Computed values

LaPdSi (space group P-6m2) | PET-MAD-S 1.6 (machine-learned potential) (remark: without LO-TO splitting) | highest Γ-point phonon frequency: 273 cm^-1
NaLiIn2Te4 (space group I-4) | r2SCAN+D3(BJ) | atomic volume: 35.2 Å³ per atom
Ga4PAs2Sb (space group I-42m) | PET-OMat-S (machine-learned potential) (remark: without LO-TO splitting) | highest Γ-point phonon frequency: 331 cm^-1
BaLa2SnO6 (space group R3) | r2SCAN+D3(BJ) | electron effective mass m*: 0.53 m_e
HgZn3SeTe3 (space group R3m), at 2 GPa | evGW0@r2SCAN | computed direct band gap: 0.880 eV
TiMo2CN2 (space group Cm) | AM05 | density of states within about 0.2 eV of the Fermi energy: 0.190 states/eV per atom
Hf3TaN4 (space group Pmm2), +2.25% uniaxial strain parallel to [100] | DFT (r2SCAN) | electron-phonon interaction constant lambda: 0.565 | electron MFP at 300 K: 5.216 nm
NaLuPo2 (space group R-3m), +2.4% uniaxial strain parallel to [11-20] | revTPSS | computed direct band gap: 1.323 eV
D03 Cu3Al, +2% [001] uniaxial strain, lateral dimensions fixed | DFT (r2SCAN) | computed energy gap: 0.00 eV
Sc3Se2S2 (space group C2/m), +3% isotropic strain within the (001) plane | r2SCAN+SOC | density of states within about 0.2 eV of the Fermi energy: 0.322 states/eV per atom
Ga5N4As (space group Imm2), lattice fixed to that of Al5N4As | DFT (r2SCAN) | average nearest-neighbor distance: 1.956 Å | d_avg (Ga site to first-shell neighbours): 1.930 Å
Ga6N5P (space group P31m), lattice fixed to that of Al6N5P | DFT (r2SCAN) | average nearest-neighbor distance: 1.933 Å | d_avg (Ga site to first-shell neighbours): 1.924 Å
SrLaO4 (space group Cm) | PET-OMat-S (machine-learned potential) | atomic volume: 16.8 Å³ per atom
ScCu5 (space group F-43m) | DFT (r2SCAN) | ρ(300 K): 25.2 μΩ cm
ZnInGaSe3Te (space group P1) | DFT (r2SCAN) | hole effective mass (harmonic mean over directions): 0.329 m_e
CrSe2 (space group Pa-3), lattice fixed to that of CrS2 | DFT (r2SCAN) | net magnetization: 0.70 μ_B/atom
Ra3BaO4 (space group Cmmm) | optB86b-vdW | atomic volume: 22.7 Å³ per atom
1T-VTe2 (space group P-3m1), shear strain of +2.25% between the [1-100] and [11-20] directions | HSE06+D3(BJ) | density of states within about 0.2 eV of the Fermi energy: 0.270 states/eV per atom | spin polarization near the Fermi level: 48.08 % | largest atomic spin magnetic moment: 1.652 μ_B | strain energy: -6.375 meV atom⁻¹ | τ: -1.133 GPa
CaAu2GaGe (space group I4mm) | DFT (PBEsol) | atomic volume: 20.0 Å³ per atom
Ba2Cu2STeSe (space group Cm) | DFT (PBEsol) (remark: doubtful) | electron effective mass m*: 0.54 m_e
defect chalcopyrite CdAl2Se4 (space group I-4) | LAK | atomic volume: 27.1 Å³ per atom; vs lab value: volume = 25.20 Å³/atom (diffraction)
GaSb-I, +2% isotropic strain within the (001) plane | mBEEF | strain energy: 6.622 meV atom⁻¹ | mean in-plane stress σ∥ (positive = tensile): 1.749 GPa
Zn5CdTe5Se (space group Cm) | hybrid DFT (HSE06) | Cd–neighbour distance averaged over the 4 closest atoms: 2.753 Å | Zn–neighbour distance averaged over the 4 closest atoms: 2.646 Å
TaTi2C3 (space group P4/nmm) | hybrid DFT (HSE06) (remark: doubtful: it includes the strain energy of another functional's geometry) | enthalpy of formation: -0.96 eV atom⁻¹